Simulation summary

1. Cd2Ag3 (No. 71), -4.5% uniaxial deformation along [001], cell otherwise fixed: r2SCAN lowest optical phonon frequency at Γ (imaginary shown as negative) 53.26 1/cm
2. VCr3SeS5 (P1): PBEsol (remark: not the ground state) cell volume per atom 17 Å3/atom
3. Rb2Sc2F4Br3Cl (I4mm), -3% biaxial strain in the (001) plane: TASK calculated smallest direct gap 4.814 eV
4. diarsenic trioxide (No. 159), under 2.5 GPa: r2SCAN cell volume per atom 14 Å3/atom [experiment: As2O3 (P21/c) at ambient pressure: volume 16.34 Å³/atom (298 K, diffraction)]
5. SrCu2GeS3Se (No. 1): PBEsol (remark: doubtful) average electronic part of the relative permittivity 8.183, static refractive index n(0) averaged over directions 2.861
6. MoCo2B4 (No. 71): PBEsol electron-phonon resistivity at 300 K 11 μΩ cm
7. Pb3S2Se (No. 164): PBEsol B0 58 GPa
8. roquesite (copper indium disulfide): SOGGA lowest optical phonon frequency at Γ (imaginary shown as negative) 69.78 1/cm